First-principles data

At the PBEsol level, AlB5N6 (space group P3m1, No. 156) (+0.75% (0001) biaxial strain) shows a lowest q = 0 optical phonon frequency ν_opt (minus sign if imaginary) of 154.9 cm^-1, a directionally averaged lattice thermal conductivity κL at 300 K of 201.2 W m⁻¹ K⁻¹, a κL perpendicular to c at 300 K of 259.9 W m⁻¹ K⁻¹ and an average κL at 300 K (isotopically pure) of 247.0 W m⁻¹ K⁻¹. At the PBEsol level, ZnSe (zinc monoselenide) (space group R3m, No. 160) (+1% (0001) biaxial strain) shows a lowest q = 0 optical phonon frequency ν_opt (minus sign if imaginary) of 42.89 cm^-1. At the EAM (force field) level, Cu4PtTi (space group F-43m, No. 216) shows an atomic volume of 12.8 A^3/atom. At the HISS level, Cu3Au-type MnNi3 (+2% uniaxial deformation along [001]) (remark: doubtful: the run may have ended in a false, metastable or unconverged electronic or spin state) shows a magnetic moment per atom of 1.49 μ_B/atom. In experiments on unstrained MnNi3 (Cu3Au type, Pm-3m), the saturation moment per atom is 1.1 μB (0 K, ordered state). At the PBEsol level, Au2Cs2Te4Th (space group C2/m, No. 12) (remark: doubtful) shows an average electron effective mass of 0.45 m0. According to HSE06, F6NiSn (space group R-3, No. 148) (at 10 GPa) has a lowest q = 0 optical phonon frequency ν_opt (minus sign if imaginary) of 157.4 cm^-1. According to PBEsol+SOC, HfIrNbTi (space group F-43m, No. 216) has a density of states within about 0.2 eV of the Fermi energy of 1.084 states/eV per atom and an average Fermi velocity of 3.629 10⁵ m/s. According to CAM-B3LYP, MgTe (magnesium telluride) (space group R-3m, No. 166) (-3% [11-20] uniaxial strain, lateral dimensions fixed) has a theoretical band gap Eg of 5.43 eV. Experimentally, unstrained MgTe (F-43m) has a band gap of 3.6 eV.